compound & space group & system & functional & EA [eV] & observed \\
\hline
alpha-tin monoxide & - & free-standing 2D crystal, 4L & DFT (LDA) & 4.28 & SnO (P4/nmm): electron affinity = 3.8 eV (printed film about 4 nm thick, UPS) \\
indium oxide & - & slab model of the (0001) surface, roughly 10 angstroms thick & DFT-PBE & 5.05 & - \\
In$_4$AlP$_3$Sb$_2$ & Cm & (010) surface, 4.3 Å slab & revPBE+D3(BJ) & 3.61 & - \\
tungstenite (tungsten disulfide) & P6$_3$/mmc & free-standing 2D crystal, 1L & DFT (LDA) & 4.07 & WS2 (R3m): electron affinity = 3.62 eV (film, 1 layer, inverse photoemission with UPS) \\